Q: What does DFT (PBEsol) give for VMnO3 (space group R3c, No. 161) (remark: doubtful: two programs disagree under PBEsol)?
A: The net moment is 1.20 μB per atom.

Task: estimate the DFT (PBEsol) result for Mn3NiZn4 (space group Cmmm).
Answer: net moment 1.12 μB per atom

Q: What does DFT (PBE) give for Cu9V3Lu2P7 (space group Pm, No. 6)?
A: The net moment is 0.05 μB per atom.

Q: What does r2SCAN meta-GGA give for NiFeMn2 (space group P4/mmm, No. 123)?
A: The net moment is 2.39 μB per atom.

Task: estimate the DFT (PBEsol) result for FeBiO3 (space group R3m, No. 160).
Answer: net moment 0.61 μB per atom
Experiment gives FeBiO3 (perovskite) a saturation moment per atom of 0.01 μB (in a saturating field, 5 K, weak ferromagnetism of canted antiferromagnet, epitaxial film, SQUID magnetometry).

Q: What does DFT (PBE) give for Fe2PtNi (space group I4/mmm)?
A: The net moment is 1.60 μB per atom.

Task: estimate the r2SCAN meta-GGA result for VHfC (space group P3m1, No. 156).
Answer: net moment 0.24 μB per atom

Q: What does DFT (PBE) give for VWO4 (space group P21/c, No. 14) (biaxial ε∥ = -0.8%, (010) plane)?
A: The net moment is 0.36 μB per atom.

Q: What does SCAN give for MnS2 (space group Fd-3m, No. 227)?
A: The net moment is 0.99 μB per atom.

Q: What does r2SCAN meta-GGA give for Cr2ScLaO6 (space group R3, No. 146) (external pressure of 5 GPa)?
A: The net moment is 0.00 μB per atom.

Task: estimate the DFT (PBEsol) result for Sc2TiLaO6 (space group P-3m1, No. 164).
Answer: net moment 0.10 μB per atom

Q: What does DFT (PBEsol) give for VW3S5Se3 (space group P3m1, No. 156) (biaxial ε∥ = +1%, (0001) plane)?
A: The net moment is 0.06 μB per atom.

Q: What does DFT-LDA give for NiPtCoFe (space group Pmmm, No. 47)?
A: The net moment is 1.32 μB per atom.
Experiment gives NiPtCoFe (alloy, Fm-3m) a saturation moment per atom of 1.452 μB (50 K, isothermal magnetization).

Task: estimate the DFT (PBEsol) result for NiFe2Pt3 (space group Pmm2, No. 25) (lattice fixed to that of Mn3Fe2Ni).
Answer: net moment 0.73 μB per atom

Q: What does DFT (PBEsol) give for Hf2VS3Se3 (space group P3m1, No. 156)?
A: The net moment is 0.11 μB per atom.

Q: What does PBE+U give for Cr6CaSr2O12 (space group P-6, No. 174)?
A: The net moment is 0.86 μB per atom.

Task: estimate the DFT (PBEsol) result for Cr2Ti3N5 (space group C2/m, No. 12) (biaxial ε∥ = -0.8%, (010) plane).
Answer: net moment 0.38 μB per atom

Task: estimate the r2SCAN meta-GGA result for CdMnSiO5 (space group C2/c).
Answer: net moment 0.37 μB per atom

Task: estimate the DFT (PBE) result for Cu2FeWSb2 (space group P4mm, No. 99).
Answer: net moment 0.00 μB per atom

Task: estimate the r2SCAN meta-GGA result for Co3ZrP2 (space group P6/mmm, No. 191) (remark: doubtful).
Answer: net moment 0.24 μB per atom

Task: estimate the WC result for a two-dimensional (2D) nanosheet of NiO (uniaxial ΔL/L0 = -1.2% along the in-plane direction orthogonal to a shortest lattice vector).
Answer: net moment 0.51 μB per atom

Q: What does DFT (PBEsol) give for VCr2Te4 (space group C2/m, No. 12) (biaxial ε∥ = -1%, (001) plane)?
A: The net moment is 1.04 μB per atom.

Q: What does revTPSS give for half-Heusler CoMnTe?
A: The net moment is 1.33 μB per atom.

Q: What does DFT-LDA give for Fe2BiLaO6 (space group R3, No. 146)?
A: The net moment is 0.00 μB per atom.

Q: What does HSEsol give for Al2BiTiO6 (space group R3, No. 146) (lattice fixed to that of TiBiFe2O6)?
A: The net moment is 0.10 μB per atom.

Q: What does revPBE give for NbFeO2Se2 (space group Cmmm, No. 65) (remark: not the ground state)?
A: The net moment is 0.63 μB per atom.

Q: What does DFT (PBE) give for TiCrCN (space group Pmmm, No. 47) (biaxially strained by +2.4% in the (001) plane, cell otherwise fixed)?
A: The net moment is 0.00 μB per atom.

Q: What does DFT (PBE) give for CrAgS2 (space group R3m, No. 160) (uniaxial [1-100] strain of +0.75%)?
A: The net moment is 0.75 μB per atom.

Task: estimate the DFT (PBE) result for NbMoCo6 (space group P-6m2) (-3.6% uniaxial strain along [11-20]).
Answer: net moment 0.24 μB per atom

Q: What does DFT (PBE) give for ferberite (WFeO4) (space group P2/c, No. 13) (+1.6% strain along the [001] axis, no transverse cell relaxation)?
A: The net moment is 0.67 μB per atom.

Q: What does LAK give for VHfO4 (space group P4/mmm, No. 123)?
A: The net moment is 0.17 μB per atom.

Task: estimate the r2SCAN meta-GGA result for BiMnTl4F9 (space group Pmc21, No. 26).
Answer: net moment 0.33 μB per atom